DFT results

BaSrTi2O6 [Fm-3m]; HSE06; calculated minimum vertical gap between the valence and conduction bands: 3.27 eV; vs measured: BaSrTi2O6 (alloy, Pm-3m): smallest direct gap = 3.96 eV (film, optical transmittance)
Nb3Ni [Pm-3n]; r2SCAN; heat of formation: -0.07 eV per atom
NiSc2TiO6 [R3]; r2SCAN+U; largest local moment: 1.69 μB; volume magnetization μ0M: 0.00 T; energy of the lowest non-ferromagnetic order relative to the ferromagnetic state: -1 meV per magnetic atom
Fe4PtP [P-3m1]; r2SCAN; heat of formation: -0.12 eV per atom
KFeI4 [P4/nbm], transition: Néel; r2SCAN+rVV10 fit to orders; MFA antiferromagnetic transition temperature T_N by energy-mapping analysis: 164 K; paramagnetic Curie temperature θp by total-energy mapping of magnetic orders: -122 K; magnon bandwidth W from a fit to the energies of magnetic configurations: 19 meV
AgLuAu2Cl6 [P-1]; r2SCAN; heat of formation: -1.25 eV per atom
Hf3GeB5 [P-6m2]; PBE; cell volume per atom: 11.5 Å³ per atom
layered perovskite Ag2La2Ti3O10; PBE; cell volume per atom: 12.8 Å³ per atom; vs measured: volume = 12.43 Å³/atom (diffraction)
CsHPO3 [P-1]; r2SCAN+rVV10; heat of formation: -2.03 eV per atom
OsOF3 [Aem2]; r2SCAN; cell volume per atom: 12.9 Å³ per atom
BeGeF4 [P21/m]; HSE06+D3; cell volume per atom: 13.5 Å³ per atom
YBS3 [Pna21]; PBEsol, at 300 K with vibrations; V(300 K) from PBEsol including phonons: 18.61 Å³ per atom
BOF [P63]; r2SCAN; cell volume per atom: 10.3 Å³ per atom
Ti2Fe3Al [P63/mmc]; r2SCAN; net magnetic moment μ: 0.59 μB per atom
HgBF4 [P3m1]; r2SCAN; cell volume per atom: 13.6 Å³ per atom
Ca2PdGe2 [Immm]; r2SCAN; net magnetic moment μ: 0.00 μB per atom